Simulation summary

rhombohedral Sn$_3$SbO$_4$F$_3$ (R3, rhombohedral)
functional: GGA-PBEsol
electron effective mass: 1.38 electron masses

rhombohedral RbZnCdBO$_3$Cl$_2$ (R3, rhombohedral), pressurized to 0.5 GPa
functional: r²SCAN
volume: 23 Å³ per atom

Mo2VTe4 (P-1), on the lattice of Ti2VTe4
functional: GGA-PBEsol
density of states within about 0.4 eV of the Fermi level: 0.797 states/eV per atom
largest spin moment on one atom: 1.973 μB

orthorhombic ScHfNO$_2$ (I2$_1$2$_1$2$_1$, orthorhombic), biaxial ε$_∥$ = +2%, (001) plane
functional: mBEEF
hole mass (harmonic mean over directions): 0.967 m_e

cubic Ir$_3$Si (Fm$\bar{3}$m, cubic)
functional: MACE-MPA-0 (machine-learned potential)
remark: without LO-TO splitting
highest zone-center phonon: 145 cm⁻¹

In5P4Sb (I-4m2), +1.5% uniaxial strain along [001]
functional: PET-MAD-S 1.6 (machine-learned potential)
volume: 27 Å³ per atom

orthorhombic NaBa$_2$Sr$_2$B$_3$N$_6$ (Fmmm, orthorhombic), lattice fixed to that of NaSr$_2$Pb$_2$B$_3$N$_6$
functional: AM05
electron effective mass: 0.38 electron masses

rhombohedral Sr$_2$BiI (R$\bar{3}$m, rhombohedral)
functional: mBJ
hole mass (harmonic mean over directions): 0.582 m_e

SnTe (Pm-3m)
functional: HSE
theoretical band gap: 0.0 eV
measured: SnTe (rock salt): band gap 0.18 eV (300 K, direct)

V7Mo (P4/mmm)
functional: r²SCAN
volume: 14 Å³ per atom

monoclinic VSCl (C2/m, monoclinic), -2.4% axial strain in the [010] direction
functional: r²SCAN
theoretical band gap: 0.0 eV

rhombohedral ScPd$_2$Ga$_4$ (R$\bar{3}$m, rhombohedral)
functional: optPBE-vdW
volume: 17 Å³ per atom

Ba2UP2O10 (C2/m, monoclinic), biaxially strained by +0.75% in the (100) plane
functional: r²SCAN
volume: 16 Å³ per atom
measured: unstrained Ba2UP2O10 (C2/m): volume 15.35 Å³/atom (293 K, diffraction)

tetragonal V$_2$RhNi (P4/mmm, tetragonal)
functional: GGA-PBEsol
formation energy: -0.2 eV per atom

tetragonal Ba$_2$SnTiO$_6$ (P4/mmm, tetragonal), initialized in the P4/mmm phase
functional: HSEsol
theoretical band gap: 3.9 eV

tetragonal SnWS$_4$ (P$\bar{4}$m2, tetragonal), lattice fixed to that of TiSnS$_4$
functional: TPSS
density of states within about 0.4 eV of the Fermi level: 0.362 states/eV per atom

trigonal BaIrRhO$_6$ (P312, trigonal), pressurized to 4 GPa
functional: GGA-PBEsol
theoretical band gap: 0.0 eV

trigonal Sr$_6$SbP$_5$ (P31m, trigonal)
functional: r²SCAN
hole mass (harmonic mean over directions): 0.583 m_e

Mg2Fe3Ga (R-3m)
functional: SevenNet-l3i5 (machine-learned potential)
bulk modulus: 88 GPa

hexagonal RbBeP (P6$_3$/mmc, hexagonal)
functional: DD-RSH-CAM
theoretical band gap: 1.8 eV

orthorhombic Ni$_3$Cu$_3$Ga$_2$ (Pmmm, orthorhombic)
functional: SOGGA11
density of states within about 0.2 eV of the Fermi level: 0.405 states/eV per atom

orthorhombic HfZr$_2$TiN$_4$ (Pmm2, orthorhombic)
functional: MACE-MPA-0 (machine-learned potential)
volume: 12 Å³ per atom

orthorhombic AuSbTe$_2$ (Cmmm, orthorhombic)
functional: HSE
volume: 27 Å³ per atom

cubic SrGeS$_3$ (Pm$\bar{3}$m, cubic)
functional: vdW-DF2
lowest optical phonon at the zone centre (negative if imaginary): -122.7 cm⁻¹